DFT results

crystal, symmetry, system, functional, remark, result, observed
ScHfSn, P4/nmm, -, PET-OMat-S (machine-learned potential), -, compression modulus 77 GPa, -
Al4P2AsSb, I-4, -, DFT-PBEsol, doubtful, ε∞ (isotropic average) 9.787; directionally averaged long-wavelength refractive index 3.128, -
HfTiSn2C4, P3m1, ε_biax = -1% in the (11-20) plane, DFT-r2SCAN, without LO-TO splitting, ω_max(Γ) 749 cm^-1, -
skippenite (Bi2Se2Te), R-3m, under 3 GPa pressure, DFT (LDA), -, calculated smallest valence-to-conduction band gap at the same k-point 0.445 eV, "Bi2Se2Te (alloy, R-3m) at ambient pressure: band gap = 0.25 eV (ARPES at 10-80 K)"
wurtzite BP, P63mc, -1.2% uniaxial strain along [0001], DFT-PBEsol, -, lowest zone-centre optic mode frequency (negative when imaginary) 205.8 cm^-1; ε∞ (isotropic average) 9.247; directionally averaged long-wavelength refractive index 3.041; birefringence (ne − no) 0.063, "unstrained BP (F-43m): electronic permittivity = 7.8 (300 K); unstrained BP (zincblende, F-43m): refractive index = 3.1 (visible range)"
Sn9Si, R3m, ε_biax = +3% in the (0001) plane, DFT-r2SCAN, -, density of states within about 0.2 eV of the Fermi energy 0.064 states/eV per atom; strain-induced change in total energy 18.10 meV/atom; mean in-plane stress σ∥ (positive = tensile) 2.703 GPa, -
Na2Au2Ba2TeSe3, P1, -, PET-OMat-S (machine-learned potential), -, VRH shear modulus G 9.71 GPa; modulus of elasticity (Hill average) 25.89 GPa; highest phonon frequency at q = 0 for the cell used in the calculation 223.5 cm^-1; ΔH_mix relative to NaAuBaSe2 (P2/c) and NaAuBaTe2 (P2/c) 5.062 meV/atom; Hill-averaged Poisson ratio 0.333; polycrystalline P-wave velocity 2.647 km s⁻¹, -
Sr2SiN2F2, P-3m1, -, DFT-PBEsol, -, VRH shear modulus G 12.75 GPa; modulus of elasticity (Hill average) 35.86 GPa; single-crystal elastic constant C11 89.29 GPa; single-crystal elastic constant C12 39.08 GPa; single-crystal elastic constant C13 48.48 GPa, -
ZrCuSi2, P4/nmm, -, MACE-MPA-0 (machine-learned potential), -, lowest zone-centre optic mode frequency (negative when imaginary) 129.9 cm^-1, -
Ag2SbS3, Imm2, -, HSEsol, doubtful: it relaxed to a cell whose proportions differ from the given one's by over 8%, compression modulus 50 GPa, -
MoSi2-type Zr2Pd, -, shear strain of +1.5% between the [110] and [001] directions, DFT-HSE06, -, lowest zone-centre optic mode frequency (negative when imaginary) 112.0 cm^-1, -
Ga6PAs4Sb, P3m1, -, DFT-PBEsol, -, cell volume per atom 23 Å3/atom, -
MgGa2Se4, P-42m, -, SOGGA, -, single-crystal elastic constant C33 49.76 GPa; single-crystal elastic constant C44 21.59 GPa; Hill-averaged Poisson ratio 0.300; polycrystalline P-wave velocity 3.780 km s⁻¹; polycrystalline transverse sound velocity 2.022 km s⁻¹; ΘD (elastic) 231.5 K, -
Lu2HfO5, C2/c, -, DFT-PBEsol, -, VRH shear modulus G 66.55 GPa; modulus of elasticity (Hill average) 176.2 GPa; Hill-averaged Poisson ratio 0.324; polycrystalline P-wave velocity 5.206 km s⁻¹; polycrystalline transverse sound velocity 2.659 km s⁻¹, -
Ni2Ag3, R-3m, -, EAM (force field), -, cell volume per atom 15 Å3/atom, -
TaTiW4Mo2, P-4m2, -, PET-MAD-S 1.6 (machine-learned potential), -, VRH shear modulus G 91.60 GPa; modulus of elasticity (Hill average) 238.8 GPa; single-crystal elastic constant C11 324.8 GPa; single-crystal elastic constant C12 140.4 GPa; single-crystal elastic constant C13 142.3 GPa; single-crystal elastic constant C33 323.7 GPa, -
Ti2TaC3, Immm, -, rMS-RPBEl, -, calculated bandgap energy 0.0 eV, -
CaCu2GeSi, I4mm, -, BLYP, -, formation energy -0.3 eV/atom, -
SnSi7, Pmm2, -, DFT-HSE06, -, calculated smallest valence-to-conduction band gap at the same k-point 0.975 eV, -
GaBAs2, R3m, ε_biax = +1% in the (10-10) plane, DFT-HSE06, -, calculated smallest valence-to-conduction band gap at the same k-point 1.000 eV, -
B-V2O5, -, shear strain of +4.5% between the [001] and [010] directions, DFT-PBEsol, -, calculated smallest valence-to-conduction band gap at the same k-point 1.486 eV, "unstrained V2O5 (Pmmn): smallest direct gap = 2.3 eV (powder, diffuse reflectance)"
ferroelectric orthorhombic HfO2, -, under 2.5 GPa pressure, PET-OMAD-S+D3(BJ) (machine-learned potential), -, cell volume per atom 11 Å3/atom, HfO2 (P21/c) at ambient pressure: volume = 11.53 Å³/atom (diffraction)
Ti2TaNb3, Cmmm, -, DFT-HSE06, -, compression modulus 152 GPa, -
Ca2ZrSnN4, P2/m, under 4 GPa pressure, HSE12s, -, lowest zone-centre optic mode frequency (negative when imaginary) 120.5 cm^-1, -